Computed values

Within r2SCAN meta-GGA, double perovskite Ca$_3$TeO$_6$ is found to have a bulk elastic modulus of 126 GPa.
Ge3Te4 [R-3m] was studied in r2SCAN+D4, where its bulk elastic modulus equals 35 GPa.
Within r2SCAN+rVV10, NaSb$_3$O$_4$Br$_2$ [Amm2] is found to have a bulk elastic modulus of 58 GPa.
Y$_3$Si$_5$ON$_9$ [Pbcm] was studied in r2SCAN meta-GGA, where its bulk elastic modulus equals 185 GPa.
AuSbS [Pnma] was studied in r2SCAN+rVV10, where its bulk elastic modulus equals 59 GPa.
Sr-åkermanite (MgSr$_2$Si$_2$O$_7$) was studied in r2SCAN meta-GGA, where its bulk elastic modulus equals 95 GPa. As measured, MgSr2Si2O7 (P-421m) has a bulk modulus of 107 GPa (high-pressure synchrotron X-ray diffraction).
Within r2SCAN meta-GGA, BeCdSn₂P₄ [I4̄, #82] is found to have a bulk elastic modulus of 72 GPa.
Nb$_2$Cs$_3$Cl$_9$ [P6$_3$/mmc] was studied in r2SCAN+rVV10, where its bulk elastic modulus equals 17 GPa.
CoTmSi$_2$ [Cmcm] was studied in r2SCAN meta-GGA, where its bulk elastic modulus equals 139 GPa.
Within DFT (PBEsol), β-Nb2N [P-31m] is found to have a bulk elastic modulus of 277 GPa.
Within r2SCAN meta-GGA, In$_2$CuAsS$_2$ [I$\bar{4}$m2] is found to have a bulk elastic modulus of 67 GPa.
OsAs4 [C2/m] was studied in r2SCAN meta-GGA, where its bulk elastic modulus equals 127 GPa.
In$_4$Hf$_2$C$_5$ [R$\bar{3}$m] was studied in r2SCAN meta-GGA, where its bulk elastic modulus equals 133 GPa.
Al$_4$Y$_3$ [Immm] was studied in r2SCAN meta-GGA, where its bulk elastic modulus equals 69 GPa.
FeLaGe$_3$ [I4mm] was studied in r2SCAN meta-GGA, where its bulk elastic modulus equals 85 GPa.
Within r2SCAN meta-GGA, ScCu3Ga2 [P63/mmc] is found to have a bulk elastic modulus of 118 GPa.
Sc5Re2C7 [Cmmm] was studied in r2SCAN meta-GGA, where its bulk elastic modulus equals 190 GPa.
Zr3GeO8 [I-42m] was studied in r2SCAN meta-GGA, where its bulk elastic modulus equals 218 GPa.
Within r2SCAN meta-GGA, Mo$_2$Tl$_3$LiO$_8$ [P6$_3$mc] is found to have a bulk elastic modulus of 36 GPa.
PdFe$_2$MgO$_6$ [R3] was studied in r2SCAN meta-GGA, where its bulk elastic modulus equals 200 GPa.
Nb$_5$Sr$_5$O$_{17}$ [Pnnm] was studied in r2SCAN meta-GGA, where its bulk elastic modulus equals 118 GPa.
Within r2SCAN+rVV10, CoSeI [Pmmn] is found to have a bulk elastic modulus of 36 GPa.
ZrAgF$_6$ [P$\bar{1}$] was studied in r2SCAN meta-GGA, where its bulk elastic modulus equals 14 GPa.
Within r2SCAN+rVV10, Ba4SnS5 [I4/m] is found to have a bulk elastic modulus of 49 GPa.
Sr$_3$Li$_4$Si$_2$N$_6$ [C2/m] was studied in r2SCAN meta-GGA, where its bulk elastic modulus equals 99 GPa.
Within r2SCAN meta-GGA, Ta$_3$C$_2$ [Immm] is found to have a bulk elastic modulus of 269 GPa.
SmO$_3$H$_3$ [P6$_3$/m] was studied in r2SCAN+rVV10, where its bulk elastic modulus equals 82 GPa.
Hf$_3$Sc [P6$_3$/mmc] was studied in r2SCAN meta-GGA, where its bulk elastic modulus equals 95 GPa.
Within r2SCAN meta-GGA, GaNi$_4$Ge$_3$ [Pmc2$_1$] is found to have a bulk elastic modulus of 150 GPa.
Ta$_4$BS$_5$ [C2/m] was studied in r2SCAN meta-GGA, where its bulk elastic modulus equals 93 GPa.
Fe$_6$Ge$_2$Si [P$\bar{6}$2m] was studied in r2SCAN meta-GGA, where its bulk elastic modulus equals 175 GPa.
Within r2SCAN meta-GGA, AgNiHf [I4mm] is found to have a bulk elastic modulus of 146 GPa.